Q: What does DFT-PBEsol give for TiSrO3 in R3m, No. 160?
A: The volume is 11.9 Å³/atom.
Experimentally, TiSrO3 (Pm-3m) has a volume of 11.85 Å³/atom (diffraction).

Task: estimate the DFT-r2SCAN result for a P-for-O substitution (P(O)) (site 1 of 4) in ordered Ge0.25Si0.75O2 in P2/m, No. 10 (dopant: P, 6.25%).
Answer: net spin moment of the cell 1 μB and largest spin moment on one atom 0.362 μB